Computed values

## Ni3Al (Fm-3m)
DFT-PBEsol results
remark: doubtful
DOS within ~0.2 eV of E_F: 0.759 states/eV per atom

## VTi3Si2Ge2 (#6), (010)-plane biaxial strain: +2.4%, cell clamped out of plane
DFT-r2SCAN results
DOS within ~0.2 eV of E_F: 0.520 states/eV per atom
energy relative to the unstrained structure: 16.73 meV atom⁻¹
mean in-plane stress (negative in compression): 7.268 GPa

## Ti3NbN4 (#221)
rev-vdW-DF2 results
DOS within ~0.2 eV of E_F: 0.443 states/eV per atom

## SrPbTi2S6 (#123)
DFT (LDA) results
DOS within ~0.2 eV of E_F: 0.303 states/eV per atom

## TaHf4C2N3 (#166), under biaxial strain of +0.8% in the (0001) plane
DFT (LDA) results
DOS within ~0.2 eV of E_F: 0.279 states/eV per atom
energy relative to the unstrained structure: 2.371 meV atom⁻¹
mean in-plane stress (negative in compression): 4.281 GPa

## Ni (#225)
RPBE results
DOS within ~0.2 eV of E_F: 1.704 states/eV per atom
Fermi-surface average of v_F: 2.801 10⁵ m/s
spin polarization P close to the Fermi level: -79.37 %
G_H: 90.47 GPa
Hill Young's modulus E_H: 232.4 GPa
elastic stiffness constant C11: 256.5 GPa
experiment: shear modulus 78.5 GPa (mean of published measurements), Young's modulus 210 GPa (approximate), C11 250.8 GPa (10 MHz pulse-echo)

## rocksalt ZrN (#225)
revPBE results
DOS within ~0.2 eV of E_F: 0.344 states/eV per atom
Fermi-surface average of v_F: 9.933 10⁵ m/s

## Ge2Al2Te5 (#164)
DFT (LDA) results
remark: doubtful
DOS within ~0.2 eV of E_F: 0.135 states/eV per atom

## LuYNi4Si4 (#12), (001)-plane biaxial strain: +1.5%, cell clamped out of plane
DFT-PBEsol results
DOS within ~0.2 eV of E_F: 0.622 states/eV per atom
energy relative to the unstrained structure: 6.844 meV atom⁻¹
mean in-plane stress (negative in compression): 5.047 GPa

## LiPt4Au2Cd (#47), under biaxial strain of +2.4% in the (001) plane
DFT (LDA) results
DOS within ~0.2 eV of E_F: 0.517 states/eV per atom
mean in-plane stress (negative in compression): 4.149 GPa

## TaMoS2Te2 (#156)
DFT (LDA) results
DOS within ~0.2 eV of E_F: 0.625 states/eV per atom

## Mn3ZnTe4 (#215), lattice fixed to that of ZnCd3Te4
DFT-PBEsol results
DOS within ~0.2 eV of E_F: 0.092 states/eV per atom
spin polarization P close to the Fermi level: 7.85 %
largest local spin magnetic moment μ_spin: 4.222 Bohr magnetons

## CsLaAl2Ge2 (Pmm2)
DFT-r2SCAN results
DOS within ~0.2 eV of E_F: 0.497 states/eV per atom

## Ni2GeSi (P21), +1% biaxial strain in the (001) plane
DFT-PBE results
DOS within ~0.2 eV of E_F: 0.361 states/eV per atom

## Fe2RuPb (#225)
DFT-PBE results
DOS within ~0.2 eV of E_F: 1.165 states/eV per atom
Fermi-surface average of v_F: 2.890 10⁵ m/s
spin polarization P close to the Fermi level: -49.84 %
largest local spin magnetic moment μ_spin: 2.244 Bohr magnetons

## Ta2VN3 (P-6), -0.75% biaxial strain in the (0001) plane
DFT-PBE results
remark: doubtful
DOS within ~0.2 eV of E_F: 0.192 states/eV per atom

## ZrFePdSi2 (#119)
WC results
DOS within ~0.2 eV of E_F: 0.551 states/eV per atom

## IrNi3GeSi3 (#6), under biaxial strain of +1.5% in the (001) plane
optB86b-vdW results
DOS within ~0.2 eV of E_F: 0.289 states/eV per atom

## LiZnAuSn (#216)
DFT (LDA) results
DOS within ~0.2 eV of E_F: 0.252 states/eV per atom
Fermi-surface average of v_F: 10.34 10⁵ m/s

## TlCu4Se3 (#123)
PW91 results
DOS within ~0.2 eV of E_F: 0.381 states/eV per atom

## Au3Ag2In2Sn3 (#6)
MS2 results
DOS within ~0.2 eV of E_F: 0.395 states/eV per atom

## CdZrBi2 (#166)
DFT-PBEsol results
DOS within ~0.2 eV of E_F: 0.480 states/eV per atom
Fermi-surface average of v_F: 6.310 10⁵ m/s

## NbWTe4, 2D sheet, uniaxial strain ε_xx = +1%, x ∥ shortest lattice vector
revPBE results
remark: doubtful: the average over energy may be far from the value at the Fermi level itself, and can even change the other way
DOS within ~0.2 eV of E_F: 0.639 states/eV per atom

## LiAg3 (#139), under biaxial strain of +1.5% in the (001) plane
SCAN results
DOS within ~0.2 eV of E_F: 0.278 states/eV per atom
Fermi-surface average of v_F: 11.26 10⁵ m/s

## CoPtAl2 (P4/mmm), on the lattice of CoNiAl2
BLYP results
DOS within ~0.2 eV of E_F: 0.417 states/eV per atom
Fermi-surface average of v_F: 5.284 10⁵ m/s
spin polarization P close to the Fermi level: 1.96 %
largest local spin magnetic moment μ_spin: 0.613 Bohr magnetons

## MnFe4Co2 (#42), under biaxial strain of +0.8% in the (001) plane
DFT-PBE results
DOS within ~0.2 eV of E_F: 0.976 states/eV per atom
spin polarization P close to the Fermi level: -3.06 %
largest local spin magnetic moment μ_spin: 2.668 Bohr magnetons
energy relative to the unstrained structure: 1.833 meV atom⁻¹
mean in-plane stress (negative in compression): 2.951 GPa

## Ti3WSi4 (#47)
PW91 results
DOS within ~0.2 eV of E_F: 0.607 states/eV per atom

## CSi3 (P3m1), +0.5% uniaxial strain along [0001]
DFT-PBE results
DOS within ~0.2 eV of E_F: 0.222 states/eV per atom
Fermi-surface average of v_F: 5.007 10⁵ m/s
energy relative to the unstrained structure: 0.358 meV atom⁻¹
uniaxial tensile stress (negative in compression): 1.371 GPa

## TiCrC2 (#166)
DFT-PBE results
DOS within ~0.2 eV of E_F: 0.474 states/eV per atom
Fermi-surface average of v_F: 2.899 10⁵ m/s

## AgIn2 (#160), ε_[11-20] = +0.75%, uniaxial
DFT (LDA) results
remark: doubtful: the cells may differ in a second way, such as a distortion that only some of them made, so their differences needn't come from the stated change
DOS within ~0.2 eV of E_F: 0.352 states/eV per atom
energy relative to the unstrained structure: -5.212 meV atom⁻¹
uniaxial tensile stress (negative in compression): 0.332 GPa

## rocksalt HfN (#225), (001)-plane biaxial strain: +3%, cell clamped out of plane
DFT-r2SCAN results
DOS within ~0.2 eV of E_F: 0.310 states/eV per atom
Fermi-surface average of v_F: 10.60 10⁵ m/s
mean in-plane stress (negative in compression): 18.18 GPa

## BeSnCTe (#24)
DFT-PBEsol results
remark: doubtful
DOS within ~0.2 eV of E_F: 0.187 states/eV per atom